- L12 TiPt3 (Pm-3m), +1% uniaxial strain along [111]: EAM (force field) cell volume per atom 15.5 Å^3/atom; vs observed: unstrained TiPt3 (Pm-3m): volume = 14.80 Å³/atom (diffraction)
- CaS (P63/mmc), +0.5% uniaxial strain along [11-20]: DFT-r2SCAN length of lattice vector c 6.904 Å, density ρ 2.542 g/cc, avg. NN distance rNN 2.866 Å, shortest S nearest-neighbour distance 2.866 Å, largest S–ligand distance in the first coordination shell 2.871 Å, mean strain normal to the load axis -0.113 %; vs observed: unstrained CaS (oldhamite, cubic, Fm-3m): density = 2.59 g/cm³
- Nb2YLaO8 (I-4, tetragonal): SevenNet-0+D3(BJ) (machine-learned potential) ΔEf -3.16 eV atom⁻¹
- Al5P4Sb (Imm2): PET-OMAD-S (machine-learned potential) lowest q = 0 optical phonon frequency ν_opt (minus sign if imaginary) 68.99 cm⁻¹
- GaInRbCsO4 (I-4, tetragonal), at 3 GPa: DD-r2SCANH+SOC computed smallest direct gap 5.571 eV
- Au2Pt (C2/m, monoclinic), uniaxially strained by +2.4% along [100], zero transverse strain: DFT-r2SCAN (remark: without LO-TO splitting) maximum zone-center phonon frequency (no LO-TO splitting) 146 cm⁻¹
- AlZn2Ba (R-3m, rhombohedral): DFT-HSE06 ΔEf -0.19 eV atom⁻¹
- Cd2Ge2AsP3 (C2, monoclinic), -2% [100] uniaxial strain: PET-OMat-S (machine-learned potential) (remark: without LO-TO splitting) maximum zone-center phonon frequency (no LO-TO splitting) 364 cm⁻¹
- AgAlSe2 (silver aluminum diselenide) (P3m1, trigonal), -0.75% [1-100] uniaxial strain: DFT-r2SCAN strain energy Es 0.321 meV atom⁻¹, tension-positive uniaxial stress -0.653 GPa
- Ni5Mn (Cmmm, orthorhombic), under +3.38% shear between [100] and [010]: MACE-MPA-0 (machine-learned potential) lowest q = 0 optical phonon frequency ν_opt (minus sign if imaginary) 158.0 cm⁻¹
- SbSeCl (P21/m, monoclinic): SevenNet-0+D3(BJ) (machine-learned potential) cell volume per atom 27.0 Å^3/atom
- SnPtIrSc (I-4m2, tetragonal): rev-vdW-DF2 ΔEf -0.66 eV atom⁻¹
- NiLiMg2 (P4/mmm, tetragonal): DFT-PBEsol (remark: doubtful) average Fermi velocity 4.915 10⁵ m/s
- fluorite-type strontium dichloride (Fm-3m, cubic), -3% equibiaxial strain in (001): optB88-vdW strain energy Es 13.82 meV atom⁻¹, mean in-plane normal stress in the tension-positive convention -2.697 GPa
- CoW2Ta2 (I4/mmm, tetragonal): PET-OMat-S (machine-learned potential) (remark: not the ground state) polycrystalline shear modulus in the Voigt-Reuss-Hill approximation 77.76 GPa, isotropic Young's modulus in the Voigt–Reuss–Hill (VRH) scheme 210.1 GPa, elastic constant C11 345.4 GPa, elastic constant C12 193.0 GPa, elastic constant C13 174.3 GPa, elastic constant C33 337.4 GPa
- CoRuAu2 (I-4m2), on the lattice of RuRhAu2: DFT-PBEsol (remark: without LO-TO splitting) maximum zone-center phonon frequency (no LO-TO splitting) 176 cm⁻¹
- Si4C3Ge (P-43m), +0.5% biaxial strain in the (001) plane: BEEF-vdW computed bandgap energy 0.00 eV
- FeCa2O3 (Immm, orthorhombic): BEEF-vdW (remark: not the ground state; doubtful: the gap is so narrow that the bands may be inverted) hole effective mass (harmonic mean over directions) 6.304 m0
- Fe3S4 (triiron tetrasulfide) (Fd-3m, cubic), at 5 GPa: DFT-r2SCAN (remark: doubtful: the run may have ended in a false, metastable or unconverged electronic or spin state) average DOS within approximately ±0.4 eV of the Fermi level 0.685 states/eV per atom, near-EF spin polarization -77.37 %, largest single-site spin moment (m_max) 2.768 Bohr magnetons
- Al2InNiZn2Ti3 (Amm2, orthorhombic): optPBE-vdW cell volume per atom 15.9 Å^3/atom
- MoRb3O3F3 (R3, rhombohedral): DFT-r2SCAN ΔEf -2.66 eV atom⁻¹
- La2Co4Ge3As (Amm2): DFT-PBEsol ΔEf -0.68 eV atom⁻¹
- Ba2BO3Cl (P-3m1, trigonal): DFT-PBEsol ΔEf -2.86 eV atom⁻¹
- InSbS3 (Pmn21, orthorhombic): r2SCAN+rVV10 electron effective mass 0.43 m0
- GaAl2BP4 (P3m1): DFT-r2SCAN (remark: without LO-TO splitting) maximum zone-center phonon frequency (no LO-TO splitting) 700 cm⁻¹
- B4P2AsSb (P-4m2), -4.5% uniaxial strain along [001]: DFT-r2SCAN mean strain normal to the load axis 1.004 %
- ZrRuNiAl (F-43m): DFT-r2SCAN ΔEf -0.64 eV atom⁻¹
- MgZnTe2 (R3m), +1.5% biaxial strain in the (0001) plane: DD-r2SCANH computed smallest direct gap 2.404 eV
- InSbSe3 (P21/m, monoclinic): HSE06+D3(BJ) (remark: doubtful: the gap is so narrow that the bands may be inverted) hole effective mass (harmonic mean over directions) 0.529 m0
- CoB (cobalt monoboride) (I41/amd, tetragonal): TM (remark: doubtful: it includes the strain energy of another functional's geometry) ΔEf -0.42 eV atom⁻¹
- ZnBa2H6 (P-3m1, trigonal): DFT-PBEsol bulk elastic modulus 46 GPa
- Ag4HF3 (Pm-3m, cubic): PET-MAD-S 1.6+D3(BJ) (machine-learned potential) cell volume per atom 14.0 Å^3/atom